First-principles data

LaSc2Si3 [P4/mmm], on the lattice of LaSc2Al3 by r2SCAN => resistivity times mean free path, ρλ (along c) 21.92 10⁻¹⁶ Ω m²
F1 H1 O1 Zn1 [No. 62] by LDA => volume 9.0 Å³ per atom; vs lab value: volume = 9.38 Å³/atom (diffraction)
Pt1 Ti3 [No. 223], +1% isotropic strain within the (111) plane by HSE06 => theoretical band gap 0.00 eV; vs lab value: unstrained Pt1 Ti3 (Pm-3n): band gap = 0 eV (a metal, no gap)
Ta1 Ti1 Zn2 [No. 123] by r2SCAN => magnetic moment 0.22 μB per atom
Bi2 Cd1 Si1 [No. 122], +2% uniaxial deformation along [100], cell otherwise fixed by LDA (remark: without LO-TO splitting) => highest zone-center phonon 297 cm⁻¹
1T-manganese diselenide, +1.5% isotropic strain within the (0001) plane by optB86b-vdW => theoretical band gap 0.00 eV
spinel MgGa2O4 [Fd-3m] by PBEsol => theoretical band gap 3.28 eV
ordered Ca2NCl0.5I0.5 [No. 187] by r2SCAN => theoretical smallest direct gap 2.858 eV
Ag1 Au2 Co1 In1 [No. 156] by PBEsol => volume 17.9 Å³ per atom
Cu1 Ru1 Zr4 [No. 65] by PBEsol (remark: without LO-TO splitting) => highest zone-center phonon 227 cm⁻¹
Bi1 Co4 In4 Sb3 [No. 215] by HSE06 => formation energy 0.17 eV per atom
Bi1 Rh1 Se1 [No. 198], with the lattice vectors of RhSbSe by r2SCAN+rVV10 => theoretical band gap 0.52 eV
In1 P1 Pt5 [No. 123] by HSE06 => lowest optical phonon at the zone centre (negative if imaginary) 57.47 cm⁻¹
LaRh2PtB [P4/mmm] by PBEsol => density of states within about 0.4 eV of the Fermi level 0.218 states/eV per atom
Cs1 Ge1 I6 Sb1 [No. 149], at p = 2 GPa by LDA => lowest optical phonon at the zone centre (negative if imaginary) -25.18 cm⁻¹
Cs1 Li1 Mg1 S2 [No. 119] by CAM-B3LYP => theoretical smallest direct gap 7.515 eV
Al4 Sc1 Ta2 [No. 139] by MS-B86bl => volume 17.8 Å³ per atom
Au1 Cl2 I1 K1 Rb3 [No. 6] by HSE06 => theoretical band gap 3.78 eV
Bi1 In1 Pt2 Ti2 [No. 122] by PBEsol (remark: doubtful) => mean electronic relative permittivity 23.20, long-wavelength refractive index (mean over directions) 4.817
As1 F1 S1 Se4 [No. 1] by LDA => hole mass (harmonic mean over directions) 0.657 m_e
La2 O1 Se2 [No. 72] by MACE-MPA-0 (machine-learned potential) => bulk modulus 73 GPa
B1 cadmium sulphide, (110) biaxial strain, ε_∥ = +1%, ε_⊥ = 0 by rVV10 (remark: doubtful: the gap is so narrow that the bands may be crossed or inverted) => theoretical smallest direct gap 1.223 eV; vs lab value: unstrained CdS (P63mc): band gap = 2.4 eV (bulk)
Ca1 O3 S1 Sr3 [No. 221] by r2SCAN => formation energy -2.58 eV per atom
Ba2 La1 O6 Ta1 [No. 12] by HLE17 => theoretical band gap 3.48 eV